First-principles data

formula; symmetry; system; functional; remark; average volume per atom [A^3/atom]; expt.
Pb2WMoO8; I-4; -; PET-OMat-S (machine-learned potential); -; 15.6; -
ZrTa5C6; P-3m1; -; PET-OMat-S (machine-learned potential); -; 11.5; -
RhCd2; P4/mmm; (001) biaxial strain, ε = -0.8%; DFT (PBEsol); -; 20.2; -
ordered Ga0.5Al0.5Sb; R3m; -; DFT (PBEsol); -; 28.8; -
PtNi5; Cmmm; uniaxial strain ∥ [001]: -1%; MEAM (force field); -; 11.6; -
In4SbAs3; P-43m; -; DFT (PBE); -; 31.7; -
MgSnSe2; Pmn21; -; PET-OMat-S (machine-learned potential); doubtful: the cell's symmetry or starting geometry may have kept it from a lower structure; 30.5; -
YGe2; P6/mmm; -; PET-MAD-S 1.6 (machine-learned potential); -; 21.4; -
AuBiS2; P3m1; -; revPBE+D3(BJ); -; 25.3; -
InGa2B2P5; I-4m2; (001) biaxial strain, ε = +0.5%; PET-OMAD-S (machine-learned potential); -; 17.3; -
Ga3Al3As5Sb; P3m1; (0001) biaxial strain, ε = -1%; DFT (r2SCAN); -; 23.4; -
CuZnH3; Pm-3m; at 12 GPa; DFT (PBE); -; 7.7; -
cubic perovskite AlBiO3; Pm-3m; at 5 GPa; DFT (r2SCAN); -; 10.4; -
PbCuO2; P4mm; -; DFT (LDA); -; 14.3; -
CoSi; P63/mmc; -; DFT (PBEsol); -; 14.4; -
TaRe; Cmmm; uniaxial strain ∥ [010]: +1%; PET-OMat-S (machine-learned potential); -; 16.5; -
Na2LiS3; Amm2; (001) biaxial strain, ε = +1%; DFT (PBEsol); -; 20.3; -
WMo6; Fmmm; (010) biaxial strain, ε = -3%; DFT (PBEsol); -; 14.9; -
CaFCl; P63/mmc; (11-20) biaxial strain, ε = +1%; DFT (PBE); -; 18.9; unstrained CaFCl (P4/nmm): volume 17.23 Å³/atom (diffraction)
MgPtAgGa; F-43m; -; optB88-vdW; -; 16.9; -
La2YAlO6; P-6m2; -; SCAN; -; 15.1; -
YSc2In3N6; P3m1; (0001) biaxial strain, ε = +1%; PET-MAD-S 1.6 (machine-learned potential); -; 12.6; -
Ni3TeO6; R3; +2% biaxial strain in the (0001) plane; DFT (PBEsol); -; 10.4; unstrained Ni3TeO6 (R3): volume 10.37 Å³/atom (292 K, diffraction)
ordered Mg0.5Zn0.5O; P3m1; uniaxial strain ∥ [0001]: +2.4%; DFT (PBE); -; 12.4; -
Sr2HfTiO6; Pmm2; (001) biaxial strain, ε = -1.5%; DFT (PBEsol); -; 12.7; -
ZnBi2SnO6; R3; uniaxial strain ∥ [11-20]: +0.5%; DFT (PBEsol); -; 13.4; -
zinc blende AlP; F-43m; uniaxial strain ∥ [110]: -1.6%; PBEsol+D3; -; 20.3; -
FeSi2; P4/mmm; -; PET-OMat-S (machine-learned potential); -; 12.5; volume 12.47 Å³/atom (diffraction)
AlYO3; P3m1; at 6 GPa; revPBE; -; 12.0; AlYO3 (P63/mmc) at ambient pressure: volume 12.34 Å³/atom (diffraction)
Ba2ZrTe4; I4/mmm; -; DFT (PBEsol); -; 37.4; -
Cd2ZnTe3; P3m1; -3.6% biaxial strain in the (0001) plane; bond-order (force field); -; 30.3; -
CSi3; P3m1; (0001) biaxial strain, ε = -1%; DFT (r2SCAN); -; 14.5; -